Computed values

Calculations on wurtzite ZnO containing 33.3 at.% magnesium relative to total cations ((0001) film, ε_xx = ε_yy = -3%, single SQS cell (Zn32Mg16O48)) with r²SCAN+rVV10 (remark: not checked against measurements) yield an a-axis lattice parameter of 3.142 Å and a lattice constant c of 5.315 Å.

With PBEsol, we obtain for wurtzite GaN with Sc on 41.7% of the cation sites, with the dopants confined to every second basal plane (stress-free, Ga28Sc20N48 cell) an a-axis lattice parameter of 3.324 Å and a lattice constant c of 5.233 Å.

With PBEsol, we obtain for In-substituted rutile TiO2 (12-f.u. supercell, 2 In_Ti, 1 oxygen vacancy) (lowest-energy configuration found, zero stress, space group Pm, axes of the ideal rutile cell with a ≤ b) (remark: not checked against measurements; the rutile cell can't hold a distortion that may lower it) a cell length a of 4.655 Å, a unit-cell edge length b of 4.655 Å, a lattice parameter c of 3.034 Å, a volume per formula unit of 32.83 Å³ and a maximum deviation of the cell angles from 90° of 2.9 °.

With PBEsol, we obtain for Al0.67Sc0.33N in the sodium chloride structure with Be occupying 18.8% of the cation positions and 6.25% of the N positions left vacant to balance the charge (cell and ions relaxed to zero stress, single Al23Sc16Be9N45 SQS cell) (remark: not checked against measurements) an a-axis lattice parameter of 4.217 Å.

In experiments on NbC (Fm-3m), a = 4.46 Å (fcc). With r2SCAN, we obtain for NbC (space group Fm-3m) an a-axis length of 4.479 Å.

With PBEsol, we obtain for GaN with 37.5% cation-site Sc doping in the layered-hexagonal (h-BN-type) phase, layers held planar (cell and ions relaxed to zero stress, single Ga30Sc18N48 SQS cell) an a-axis lattice parameter of 3.470 Å and a lattice constant c of 4.522 Å.

Calculations on rs-Al0.67Sc0.33N with 4.17 cation% Zn and 4.17 cation% Ti (cell and ions relaxed to zero stress, single Al28Sc16Ti2Zn2N48 SQS cell) with PBEsol (remark: not checked against measurements) yield an a-axis lattice parameter of 4.228 Å.

With r²SCAN+rVV10, we obtain for wurtzite AlN with Be on 25% of the cation sites and Ti on 25% of the cation sites (stress-free, one quasi-random Al24Be12Ti12N48 cell) (remark: not checked against measurements) an a-axis lattice parameter of 3.121 Å and a lattice constant c of 4.779 Å.

With LDA, we obtain for layered hexagonal ZnO alloyed with Na and Sc (4.17% and 4.17% of the cation sublattice, respectively), flat layers imposed (cell and ions relaxed to zero stress, single Zn44Na2Sc2O48 SQS cell) (remark: not checked against measurements) an a-axis lattice parameter of 3.396 Å and a lattice constant c of 4.411 Å.

Calculations on cation-deficient wurtzite GaN with 4.17% of cation sites vacant to compensate Hf on 12.5% of cation sites (cell and ions relaxed to zero stress, single Ga40Hf6N48 SQS cell) with r²SCAN+rVV10 (remark: not checked against measurements) yield an a-axis lattice parameter of 3.236 Å and a lattice constant c of 5.156 Å.

Calculations on layered hexagonal (held flat) GaN with Sc on 50% of the cation sites (clamped to the wurtzite phase's (0001) plane at -3% biaxial strain, one quasi-random Ga24Sc24N48 cell) with LDA (remark: not checked against measurements) yield an a-axis lattice parameter of 3.258 Å and a lattice constant c of 4.750 Å.

Calculations on zinc blende AlN co-doped with 16.7% Zn and 8.33% Ta on the cation sites (cell and ions relaxed to zero stress, single Al36Zn8Ta4N48 SQS cell) with LDA (remark: not checked against measurements) yield an a-axis lattice parameter of 4.412 Å.

Calculations on strontium- and zirconium-codoped wurtzite AlN, with 25% and 25% of cation sites occupied, respectively (cell and ions relaxed to zero stress, single Al24Sr12Zr12N48 SQS cell) with LDA (remark: not checked against measurements) yield an a-axis lattice parameter of 3.442 Å and a lattice constant c of 5.172 Å.

With RPBE, we obtain for Heusler InNi2Sc an a-axis length of 6.3487 Å.

In experiments on AlLuSi (Cmcm), a = 3.96, b = 10.049, c = 5.607 Å (295 K, powder X-ray diffraction, on the paper's own axes). Calculations on AlLuSi (space group Cmcm) (a < c < b) with r2SCAN yield an a-axis length of 3.944 Å, a cell parameter along the b axis of 9.993 Å and a lattice parameter c of 5.584 Å.

With r²SCAN+rVV10, we obtain for halite-type GaN with scandium replacing 66.7% of the host cations (cell and ions relaxed to zero stress, single Sc32Ga16N48 SQS cell) an a-axis lattice parameter of 4.408 Å.

With PBEsol, we obtain for polar o-ZrO2 co-doped on the cation sublattice with Gd (3.12%) and Nb (3.12%) (cell and ions relaxed to zero stress, single Zr30GdNbO64 SQS cell) (remark: not checked against measurements) an a-axis lattice parameter of 5.263 Å, a cell parameter b of 5.057 Å and a lattice constant c of 5.078 Å.

Calculations on rutile TiO2 with 2 Y for Ti and 1 O vacancy in 8 formula units (lowest arrangement found, (101) film clamped to the lattice of RuO2, space group P1, the ideal rutile cell's axes) with LDA (remark: not checked against measurements; the rutile cell is partly reconstructed) yield a cell length a of 4.596 Å, a unit-cell edge length b of 4.438 Å, a lattice parameter c of 3.182 Å, a volume per formula unit of 32.12 Å³ and a maximum deviation of the cell angles from 90° of 6.9 °.

Calculations on Hf0.5Zr0.5O2 in the polar orthorhombic Pca2_1 structure doped with Ge at 6.25% of cation sites and containing uncompensated O vacancies at 1.56% of O sites (cell and ions relaxed to zero stress, single Hf15Zr15Ge2O63 SQS cell) with PBEsol (remark: not checked against measurements) yield an a-axis lattice parameter of 5.257 Å, a cell parameter b of 5.020 Å and a lattice constant c of 5.061 Å.

With LDA, we obtain for AlN with 27.1% cation-site Sc doping in the layered-hexagonal (h-BN-type) phase, layers held planar (film constrained in plane to the (0001) net of the wurtzite phase, equibiaxial strain +1%, alloy modeled by one Al35Sc13N48 SQS) (remark: not checked against measurements) an a-axis lattice parameter of 3.243 Å and a lattice constant c of 4.358 Å.

Calculations on an anatase-phase TiO2/SiO2 superlattice with (001) interfaces (alternating layers 2 and 2 cation planes thick, no external stress, P21/m structure, ideal anatase setting with a ≤ b) with LDA (remark: not checked against measurements) yield a cell length a of 3.507 Å, a unit-cell edge length b of 3.567 Å, a lattice parameter c of 9.280 Å, a volume per formula unit of 28.94 Å³ and a maximum deviation of the cell angles from 90° of 4.3 °.

With r²SCAN+rVV10, we obtain for the 180° domain boundary on (10-10) in wurtzite Al0.574Mg0.213Ti0.213N (inversion domain boundary of zigzag IDB* type, one randomly generated alloy arrangement with 216 sites) a single-domain lattice constant a of 3.214 Å and a c-axis lattice parameter (single domain) of 4.984 Å.

Calculations on wurtzite Al0.67Sc0.33N containing 16.7 at.% boron relative to total cations ((0001) film, ε_xx = ε_yy = -1%, single SQS cell (Al24Sc16B8N48)) with PBEsol (remark: not checked against measurements) yield an a-axis lattice parameter of 3.190 Å and a lattice constant c of 4.882 Å.

With LDA, we obtain for layer-ordered wurtzite ZnO with Mg on 50% of cation sites, all in every second (0001) cation layer (fully relaxed Zn24Mg24O48 supercell) (remark: not checked against measurements) an a-axis lattice parameter of 3.225 Å and a lattice constant c of 5.060 Å.